crystal, space group, case, theory, formation energy [eV per atom], experiment
Ga8Ir4Mg3, Pm-3m, -, r²SCAN, -0.4, -
Al3IrHf2, R-3m, -, r²SCAN, -0.8, -
D022 Pd3Ta, I4/mmm, -, r²SCAN+rVV10, -0.5, formation enthalpy = -144.4 kJ/mol (direct synthesis calorimetry at 1473 K)
AlB, Cmcm, -, r²SCAN, 0.1, -
Be2SiO4, P21/c, -, r²SCAN, -3.0, "Be2SiO4 (trigonal, R-3): formation enthalpy = -2146 kJ/mol (298 K)"
BiCd2O6P, Cmc21, -, r²SCAN, -1.8, -
Nd2MgTiO6, R-3, -, r²SCAN, -3.5, -
monoclinic Cu2SiS3, Cc, -, r²SCAN, -0.6, -
ThLa2Te3, I4/mmm, -, r²SCAN+rVV10, -1.6, -
lead sulfite, P21/m, -, r²SCAN+rVV10, -1.4, PbSO3 (phase not stated): formation enthalpy = -1.389 eV/atom (298 K)
SnIF, Pnma, -, r²SCAN, -1.4, -
SnBaI4, C2/m, -, r²SCAN+rVV10, -1.2, -
Cu2CeO3, P63cm, -, r²SCAN, -2.0, -
AlYGeO5, Pbam, -, r²SCAN, -3.0, -
CeThO4, R-3m, -, r²SCAN+rVV10, -3.9, -
Pt2AcSi2, I4/mmm, -, r²SCAN, -1.1, -
AuCa2Si, Amm2, -, r²SCAN, -0.6, -
MgGa2GeO6, R3, -, r²SCAN+rVV10, -2.3, -
Hg4Nb2Ta8C5, R-3m, -, r²SCAN, -0.5, -
TaYC2, Fd-3m, -, r²SCAN, -0.6, -
PbPdK, Pnma, -, r²SCAN, -0.3, -
Zr4NaSe5, P63/mmc, -, r²SCAN, -1.5, -
La2Cu2Ga2Ge4H, P1, no spin, r²SCAN, -0.4, -
Al5CuNd3, P2/m, non-spin-polarized, r²SCAN, -0.5, -